First-principles data

WC predicts that NiRuSi4 in R-3m (at p = 6 GPa) has a density of states within about 0.2 eV of the Fermi level of 0.335 states/eV per atom. GGA-PBE predicts that MgCd3Zn3O7 in Cm (-1.6% uniaxial strain along [001]) has a mean electron mass of 0.09 m_e. GGA-PBE predicts that HfSi2C3 in P6_3mc (at the lattice parameters of TiSi2C3) (remark: doubtful) has a mean electronic relative permittivity of 11.34 and a long-wavelength refractive index (mean over directions) of 3.368. PET-OMat-S (machine-learned potential) gives FeMnMg2O6 in P4/mmm a lowest optical phonon at the zone centre (negative if imaginary) of -321.8 cm⁻¹. PBE+D3(BJ) gives PtZrS4 in P2/m a hole mass (harmonic mean over directions) of 0.517 m_e. GGA-PBE predicts that V2WHfSi4 in Pm has a mean distance from the V site to its 7 nearest neighbours of 2.576 Å. r²SCAN predicts that Pb2HfZrO6 in P4/mmm (remark: doubtful) has a hole mass (harmonic mean over directions) of 1.643 m_e. rigid-ion Morse (force field) predicts that orthorhombic strontium zirconium oxide in Pnma has a volume of 14.0 Å³/atom. Measurements on it find a volume of 13.79 Å³/atom (diffraction).